{"compound": "Al5TaN6", "space_group": "C2/m", "method": "r2SCAN meta-GGA", "B0 [GPa]": 269}
{"compound": "fcc Ni", "method": "r2SCAN meta-GGA", "B0 [GPa]": 220, "expt.": "bulk modulus = 176 GPa (fcc, commercial purity)"}
{"compound": "HfZr4C4", "space_group": "C2/m", "method": "r2SCAN meta-GGA", "B0 [GPa]": 187}
{"compound": "CuZn2GaTe4", "space_group": "I-42m", "method": "r2SCAN meta-GGA", "B0 [GPa]": 52}
{"compound": "Sr2CoN2", "space_group": "I4/mmm", "method": "r2SCAN meta-GGA", "B0 [GPa]": 76}
{"compound": "CaPt4Ge2", "space_group": "P42/mnm", "method": "r2SCAN meta-GGA", "B0 [GPa]": 167}
{"compound": "LaZnSbO", "space_group": "P4/nmm", "method": "r2SCAN meta-GGA", "B0 [GPa]": 66}
{"compound": "HfMnFe4", "space_group": "F-43m", "method": "r2SCAN meta-GGA", "B0 [GPa]": 135}
{"compound": "Mn5Co3", "space_group": "P4/mmm", "method": "r2SCAN meta-GGA", "B0 [GPa]": 136}
{"compound": "orthorhombic CaFeO3", "method": "r2SCAN meta-GGA", "B0 [GPa]": 162}
{"compound": "Ag2HgSiSeS3", "space_group": "Pmn21", "method": "r2SCAN meta-GGA", "B0 [GPa]": 56}
{"compound": "Cu2ZnCl4", "space_group": "I-42m", "method": "r2SCAN meta-GGA", "B0 [GPa]": 26}
{"compound": "PCl2F", "space_group": "Pnma", "method": "r2SCAN+rVV10", "B0 [GPa]": 8}
{"compound": "dmitryivanovite (CaAl2O4)", "method": "r2SCAN meta-GGA", "B0 [GPa]": 90}
{"compound": "LiP", "space_group": "P21/c", "method": "r2SCAN meta-GGA", "B0 [GPa]": 43}
{"compound": "CdCrO(PO4)", "space_group": "C2/c", "method": "r2SCAN+U", "B0 [GPa]": 123}
{"compound": "Sr2GaSbS5", "space_group": "Pnma", "method": "r2SCAN+rVV10", "B0 [GPa]": 39}
{"compound": "Zr3V3C", "space_group": "Fd-3m", "method": "r2SCAN meta-GGA", "B0 [GPa]": 110}
{"compound": "Zr4Co2In4Sb", "space_group": "P2/m", "method": "r2SCAN meta-GGA", "B0 [GPa]": 100}
{"compound": "Ti4H5", "space_group": "P-42m", "method": "r2SCAN meta-GGA", "B0 [GPa]": 139}
{"compound": "Ni2RhP", "space_group": "I-4", "method": "r2SCAN meta-GGA", "B0 [GPa]": 210}
{"compound": "MgScO(BO3)", "space_group": "Pmc21", "method": "r2SCAN meta-GGA", "B0 [GPa]": 148}
{"compound": "Sc2Ti2O7", "space_group": "C2/m", "method": "r2SCAN meta-GGA", "B0 [GPa]": 147}
{"compound": "hausmannite (Mn3O4)", "method": "r2SCAN meta-GGA", "B0 [GPa]": 143, "expt.": "bulk modulus = 134 GPa (tetragonal spinel, powder, high-pressure XRD)"}
{"compound": "Zr6ZnSn", "space_group": "P-6m2", "method": "r2SCAN meta-GGA", "B0 [GPa]": 102}
{"compound": "Cs2GeCl6", "space_group": "Fm-3m", "method": "r2SCAN+rVV10", "B0 [GPa]": 16}
{"compound": "ErNiSi", "space_group": "Pnma", "method": "r2SCAN meta-GGA", "B0 [GPa]": 124}
{"compound": "CsTe2S4", "space_group": "P1", "method": "r2SCAN meta-GGA", "B0 [GPa]": 9}
{"compound": "MgZn2-type ZrFe2", "method": "r2SCAN meta-GGA", "B0 [GPa]": 134, "expt.": "ZrFe2 (Fd-3m): bulk modulus = 129 GPa (polycrystal, sound velocities)"}
{"compound": "Sr3OTe2", "space_group": "Pnma", "method": "r2SCAN meta-GGA", "B0 [GPa]": 37}
{"compound": "Mn2Co3Si", "space_group": "P-3m1", "method": "r2SCAN meta-GGA", "B0 [GPa]": 227}
{"compound": "MoZn6", "space_group": "Fm-3m", "method": "r2SCAN meta-GGA", "B0 [GPa]": 109}